DFT results

Crystal & Space group & Case & Theory & Remark & Formation enthalpy [eV atom⁻¹] & expt. \\
\hline
HfWO₅ & Pmc2₁, #26 & - & r2SCAN & - & -2.69 & - \\
NiPS₃ (nickel phosphorus trisulfide) & C2/m, #12 & sheet, layer count 1 & MACE-MPA-0 (machine-learned potential) & not the ground state; doubtful: it includes the strain energy of another functional's geometry & -0.21 & - \\
W2Nb2Se3STe4 & P3m1 & - & PET-OMat-S (machine-learned potential) & doubtful: it includes the strain energy of another functional's geometry & -0.46 & - \\
In4Se3 & Pnnm & - & TPSS & doubtful: it includes the strain energy of another functional's geometry & -0.41 & - \\
NiAs-type PtSn & - & - & PET-OMat-S (machine-learned potential) & - & -0.58 & formation enthalpy -117.2 kJ/mol (298 K, direct calorimetry) \\
In₃Al₃As₅P & Cm, #8 & - & r2SCAN & - & -0.50 & - \\
TiSn₂S₆ & - & sheet & WC & - & -0.73 & - \\
Ga₂Al₃P₂As₃ & Imm2, #44 & - & r2SCAN & doubtful: it includes the strain energy of another functional's geometry & -0.60 & - \\
NbTiO₄ & Cmmm, #65 & - & PBE & doubtful: it includes the strain energy of another functional's geometry & -2.76 & - \\
MoSiC2 & P63mc & - & PBE & doubtful: it includes the strain energy of another functional's geometry & 0.27 & - \\
orthorhombic zinc germanium nitride & - & - & optB88-vdW & doubtful: it includes the strain energy of another functional's geometry & -0.33 & - \\
beta-TaNO & - & - & PBEsol & - & -2.07 & - \\